DFT results

According to the RPA on the volume (on r2SCAN's orbitals), Na$_{2}$CoO$_{3}$ (Cmc2$_{1}$, #36) has an equilibrium volume V$_{0}$ within the random phase approximation (RPA) of 14.31 Å³ per atom. According to the RPA on the volume (on r2SCAN's orbitals), Ag$_{3}$SbS$_{4}$ (I$\bar{4}$2m, #121) has an equilibrium volume V$_{0}$ within the random phase approximation (RPA) of 24.09 Å³ per atom. According to the RPA on the volume (on r2SCAN's orbitals), LiRh (P$\bar{6}$m2, #187) has an equilibrium volume V$_{0}$ within the random phase approximation (RPA) of 13.20 Å³ per atom. According to the RPA on the volume (on r2SCAN's orbitals), CsK$_{2}$AlO$_{3}$ (C2/m, #12) has an equilibrium volume V$_{0}$ within the random phase approximation (RPA) of 18.86 Å³ per atom. According to the RPA on the volume (on r2SCAN's orbitals), Li$_{2}$PbGeS$_{4}$ (I$\bar{4}$2m, #121) has an equilibrium volume V$_{0}$ within the random phase approximation (RPA) of 20.40 Å³ per atom. At the the RPA on the volume (on r2SCAN's orbitals) level, ZrTa$_{2}$B$_{6}$ (P6/mmm, #191) shows an equilibrium volume V$_{0}$ within the random phase approximation (RPA) of 9.42 Å³ per atom. At the the RPA on the volume (on r2SCAN's orbitals) level, CsK$_{2}$Au$_{7}$ (Cmmm, #65) shows an equilibrium volume V$_{0}$ within the random phase approximation (RPA) of 27.26 Å³ per atom. At the the RPA on the volume (on r2SCAN's orbitals) level, BiTh$_{2}$N$_{2}$ (I4/mmm, #139) shows an equilibrium volume V$_{0}$ within the random phase approximation (RPA) of 23.05 Å³ per atom. Experimentally, BiTh2N2 (I4/mmm) has a volume of 22.62 Å³/atom (diffraction). According to the RPA on the volume (on r2SCAN's orbitals), LaPdBi (F-43m) has an equilibrium volume V$_{0}$ within the random phase approximation (RPA) of 26.96 Å³ per atom. According to the RPA on the volume (on PBEsol's orbitals), ilmenite-type NaNbO$_{3}$ has an equilibrium volume V$_{0}$ within the random phase approximation (RPA) of 12.81 Å³ per atom. When it is measured, the volume is 12.83 Å³/atom (diffraction). At the the RPA on the volume (on PBEsol's orbitals) level, Na$_{3}$VO$_{4}$ (Pmn2$_{1}$, #31) shows an equilibrium volume V$_{0}$ within the random phase approximation (RPA) of 14.85 Å³ per atom. According to the RPA on the volume (on r2SCAN's orbitals), Ba$_{4}$Bi$_{2}$O (I4mm, #107) has an equilibrium volume V$_{0}$ within the random phase approximation (RPA) of 36.72 Å³ per atom. At the the RPA on the volume (on r2SCAN's orbitals) level, Th$_{5}$PSe$_{4}$ (I4/mmm, #139) shows an equilibrium volume V$_{0}$ within the random phase approximation (RPA) of 25.57 Å³ per atom. At the the RPA on the volume (on r2SCAN's orbitals) level, kyawthuite (BiSbO$_{4}$) shows an equilibrium volume V$_{0}$ within the random phase approximation (RPA) of 12.97 Å³ per atom. In experiments on it, the volume is 12.86 Å³/atom (293 K, diffraction). At the the RPA on the volume (on PBEsol's orbitals) level, NaLi$_{8}$NSe$_{3}$ (Pm$\bar{3}$m, #221) shows an equilibrium volume V$_{0}$ within the random phase approximation (RPA) of 14.92 Å³ per atom.